r²SCAN run on FeCoNi [#107] finished: magnetic moment = 1.80 μB/atom [measured: Fe0.3333Co0.3333Ni0.3333 (alloy, Fm-3m): saturation moment per atom 1.7 μB (5 K, SQUID magnetometry)]
GFN1-xTB (tight binding) run on ordered PbSe₀.₆Te₀.₄ [#12], (001)-plane biaxial strain: +0.5% finished: V/N = 27.6 Å³/atom
rSCAN run on TaGe [P63/mmc] finished: calculated bandgap = 0.00 eV
revTPSS run on BN (boron nitride) [#194] finished: calculated smallest direct gap = 3.787 eV [measured: BN (hexagonal (h-BN), P63/mmc): smallest direct gap 6.4 eV (film, 300 K, photocurrent spectroscopy)]
PBE run on BiFeO₃ (bismuth ferrite) [#161], (0001)-plane biaxial strain: -1% (remark: not the ground state; doubtful) finished: V/N = 12.3 Å³/atom [measured: unstrained BiFeO3 (R3c): volume 12.47 Å³/atom (295 K, diffraction)]
MACE-MPA-0 (machine-learned potential) run on Pb₂SnSeTe₂ [#8], (100)-plane biaxial strain: -1.5% finished: V/N = 32.5 Å³/atom
MACE-MPA-0 (machine-learned potential) run on CuTlC₂O₆ [#148] finished: formation energy per atom = -1.19 eV atom⁻¹
r²SCAN run on In₂NAs [#160], (0001)-plane biaxial strain: -3% finished: lowest zone-center optical phonon frequency (negative if imaginary) = 52.39 cm^-1